Computed values

When C9 Fe3 O9 Te2 in P-1, triclinic is calculated with rMS-RPBEl (remark: doubtful), the hole eff. mass (directional harmonic avg.) is 3.848 m₀.
We ran GGA-PBEsol on Ag1 Au1 Cs6 S2 in P-6m2, hexagonal and found that its atomic volume is 50.1 Å^3/atom.
When Cd1 Li2 Se2 Si1 Te2 in Fmm2, orthorhombic is calculated with r2SCAN meta-GGA, the lowest zone-center optical phonon frequency (negative if imaginary) is 44.13 cm^-1.
When Co2 Fe1 Mn3 Ni6 in Pmm2, orthorhombic is calculated with MACE-MPA-0 (machine-learned potential), the lowest zone-center optical phonon frequency (negative if imaginary) is 107.8 cm^-1.
When Bi1 Br6 Cd1 Rb1 in P312, trigonal is calculated with TM (remark: doubtful), the hole eff. mass (directional harmonic avg.) is 7.122 m₀.
We ran r²SCAN+SOC on S1 Zr2 in P63/mmc, hexagonal (under an applied pressure of 5 GPa) and found that its average DOS within approximately ±0.2 eV of the Fermi level is 0.381 states/eV per atom.
When Co5 Ta1 Zn4 in P4/mmm, tetragonal (with the lattice vectors of TaPd5Zn4) is calculated with r²SCAN+rVV10, the average DOS within approximately ±0.2 eV of the Fermi level is 0.585 states/eV per atom, the spin polarization near the Fermi level is -18.44 % and the largest local spin magnetic moment μ_spin is 1.734 μ_B.
When S2 Se4 Ta1 Ti2 in P3m1, trigonal is calculated with HSE06+D3(BJ) (remark: doubtful: it includes the strain energy of another functional's geometry), the formation enthalpy is -1.15 eV per atom.
We ran DFT-LDA on ordered SnTe0.25S1.75 in P3m1, trigonal (biaxial ε_∥ = +1.5%, (0001) plane) and found that its strain energy per atom is 4.137 meV per atom and its average in-plane normal stress (+ tensile, − compressive) is 1.891 GPa.
When As1 Br1 Ca3 Cl2 in P4/mmm, tetragonal is calculated with PET-MAD-S 1.6+D3(BJ) (machine-learned potential), the isotropic shear modulus μ (Hill approximation) is 28.02 GPa, the VRH-averaged elastic modulus E is 67.98 GPa, the elastic tensor component C11 is 94.93 GPa, the elastic tensor component C12 is 9.80 GPa, the elastic tensor component C13 is 11.18 GPa and the elastic tensor component C33 is 101.6 GPa.
When Sn2Re2Se5Te3 in P3m1 (at 4 GPa) is calculated with r²SCAN+rVV10 (remark: doubtful: the average over energy may be far from the value at the Fermi level itself, and can even change the other way), the average DOS within approximately ±0.4 eV of the Fermi level is 0.533 states/eV per atom.
We ran r²SCAN+rVV10 on BN in Fmm2 (+4.5% shear strain between [100] and [010]) and found that its effective mass of electrons is 0.45 m₀.
Measurements on Cr1 Na2 O4 (Cmcm) find a volume of 13.84 Å³/atom (diffraction). When Cr1 Na2 O4 in R-3, rhombohedral is calculated with r2SCAN meta-GGA, the atomic volume is 14.9 Å^3/atom.
When SrMoO3 in Imma (+0.75% uniaxial strain along [001]) is calculated with HSE06 hybrid DFT (remark: doubtful), the average DOS within approximately ±0.2 eV of the Fermi level is 0.345 states/eV per atom, the strain energy per atom is 0.444 meV per atom and the applied uniaxial stress (σ > 0 for tension) is 1.521 GPa.
We ran MACE-MPA-0 (machine-learned potential) on Al3 Fe2 Hf3 Rh1 in P-62m, hexagonal and found that its bulk modulus is 130 GPa.
We ran GGA-PBEsol on C1 Fe2 V1 in Pna21, orthorhombic and found that its atomic volume is 9.3 Å^3/atom.